Calculated properties

WC gives monoclinic In5GaN2As4 in Cm (-3% biaxial strain parallel to (010)) a computed energy band gap of 0.00 eV.
hybrid DFT (HSE06) gives tetragonal K3Na2AuO2Te in P-4m2 a computed energy band gap of 2.65 eV.
DFT (LDA) gives LaLiCdAs2 in P3m1 (+1.5% biaxial strain in the (0001) plane, other dimensions held) (remark: doubtful: the result may owe much to the strain of another method's geometry) a computed energy band gap of 0.72 eV.
LAK gives hexagonal Hf3Ni3Ge2Si in P-62m (+3.6% biaxial strain parallel to (10-10)) a computed energy band gap of 0.00 eV.
hybrid DFT (HSE06) predicts that cubic TaRhNi4 in F-43m (-1% biaxial strain parallel to (111)) has a computed energy band gap of 0.00 eV.
TPSSh predicts that hexagonal NaSrSb in P6_3/mmc (+1% axial strain along [1-100] at fixed cross-section) has a computed energy band gap of 0.29 eV.
DFT (r2SCAN) gives tetragonal MnIr2Al3 in P4/mmm (-2.4% biaxial strain parallel to (110)) a computed energy band gap of 0.00 eV.
DFT (r2SCAN) predicts that cubic KAlHfTiO6 in F-43m has a computed energy band gap of 0.00 eV.
MN12-SX predicts that tetragonal NiCu6Al in P4/mmm has a computed energy band gap of 0.00 eV.
hybrid DFT (HSE06) predicts that rhombohedral MgZn6Te7 in R3m (+0.75% biaxial strain parallel to (11-20)) has a computed energy band gap of 2.18 eV.
HSE12s predicts that tetragonal ZrPt5Co2 in I4/mmm (ferromagnetically ordered) has a computed energy band gap of 0.00 eV.
HSE06+D3(BJ) gives monoclinic C28H14O6 in P2_1/c (under an applied pressure of 8 GPa) a computed energy band gap of 0.91 eV.
HISS gives cubic MgLaCu2 in Fm-3m a computed energy band gap of 0.00 eV.
OFR2 predicts that cubic PtIr3Al4 in Im-3m has a computed energy band gap of 0.00 eV.
DFT-PBEsol predicts that monoclinic Ga4Al2AsSb5 in C2 (-0.5% biaxial strain parallel to (001)) has a computed energy band gap of 0.47 eV.
DFT (r2SCAN) gives monoclinic MnAu6Ag2 in C2/m (+2.4% biaxial strain parallel to (100)) a computed energy band gap of 0.00 eV.
hybrid DFT (HSE06) predicts that monoclinic Cu2CdSnSeTe3 in Cm (under uniaxial strain of -2% in the [100] direction) has a computed energy band gap of 0.57 eV.
DFT (r2SCAN) gives monoclinic NiAgIn2 in P2_1/m a computed energy band gap of 0.00 eV.
When AgAlO2 (Pna21) is measured, the optical gap is 2.8 eV (give or take 0.1, at an unstated temperature, by diffuse reflectance, on a powder). DFT (r2SCAN) predicts that orthorhombic silver aluminate (+1% biaxial strain in (001), no Poisson relaxation) has a computed energy band gap of 1.22 eV.
hybrid DFT (HSE06) gives rhombohedral MgCd6S7 in R3m a computed energy band gap of 2.35 eV.
DD-r2SCANH predicts that triclinic C24H12B2N4S4 in P-1 (remark: doubtful: the k-mesh, or the interpolation on it, may be too coarse) has a computed energy band gap of 1.61 eV.
DFT (r2SCAN) predicts that monoclinic HfTiMo2N2 in Pm ([001], [010] shear strain component = +6.75%) has a computed energy band gap of 0.00 eV.
HSE06@PBE gives a sheet of CdBr2 a computed energy band gap of 4.40 eV.
hybrid DFT (HSE06) gives monoclinic CuAgIn2S3Te in Cm a computed energy band gap of 0.89 eV.